With PET-MAD-S 1.6 (machine-learned potential), we obtain for tetragonal TaTi2Al4 (space group I4/mmm) a volume of 16.1 Å^3/atom.

With MS2, we obtain for tetragonal ScHfGa6 (space group P4/mmm) a volume of 16.7 Å^3/atom.

With DFT (LDA), we obtain for tetragonal SrTa2Pt2 (space group I4/mmm) a volume of 21.2 Å^3/atom.

Calculations on tetragonal TiNb2Si2 (space group P4/mbm) with r2SCAN-L yield a volume of 15.5 Å^3/atom.

Calculations on orthorhombic AgAuCuVTe4 (space group P222) with OFR2 yield a volume of 28.3 Å^3/atom.

With DFT (LDA), we obtain for tetragonal SiS2 (space group I-42d) ((001) biaxial strain, ε = -1.6%) a volume of 20.2 Å^3/atom. In the lab, unstrained SiS2 (I-42d) shows a volume of 21.34 Å³/atom (diffraction).

With DFT-PBEsol, we obtain for tetragonal Sr4LaZn (space group P4/mmm) a volume of 39.8 Å^3/atom.

With r2SCAN+rVV10, we obtain for monoclinic Mg2La2CuAgP4 (space group Cm) a volume of 21.2 Å^3/atom.